Simulation summary

| Crystal | Symmetry | Case | measured | Functional | Result |
|---|---|---|---|---|---|
| Cd5SnS5Se | Pm, No. 6 | - | - | DFT (PBEsol) | volume 20.6 Å³ per atom |
| CsKMgPb | P2_1/m, No. 11 | - | - | DFT (PBEsol) | bulk modulus 11 GPa |
| L21 TiCu2Al | - | - | volume 13.66 Å³/atom (diffraction) | EAM (force field) | volume 14.5 Å³ per atom |
| Fe2Ru4InGa | P4/mmm, No. 123 | - | - | DFT-LDA | density of states within about 0.2 eV of the Fermi level 0.948 states/eV per atom; spin polarisation near the Fermi level 37.53 %; largest spin moment on one atom 2.792 μB |
| Au12Zn3Cu | Im-3m, No. 229 | +2.4% biaxial strain in the (001) plane | - | r2SCAN meta-GGA | density 16.33 g/cm³; mean distance to the nearest neighbour 2.826 Å; shortest distance from Cu to its first shell of neighbours 2.850 Å; longest distance from Cu to its first shell of neighbours 2.886 Å; strain normal to the (001) plane -4.023 % |
| In2Sc3GaN6 | Pm, No. 6 | - | - | DFT-LDA | computed band gap 1.11 eV |
| Mn3Al2Si | Cmmm | - | - | DFT (PBEsol) | density of states within about 0.2 eV of the Fermi level 0.572 states/eV per atom; spin polarisation near the Fermi level -40.52 %; shear modulus (Hill average) 86.28 GPa; Young's modulus (Hill average) 220.2 GPa; largest spin moment on one atom 2.086 μB; Poisson's ratio (Hill average) 0.276 |
| K2PtBr6 | P4/mnc | +1.5% biaxial strain in the (001) plane | unstrained K2PtBr6 (Fm-3m): volume 30.80 Å³/atom (diffraction) | DFT (PBEsol) | volume 30.1 Å³ per atom |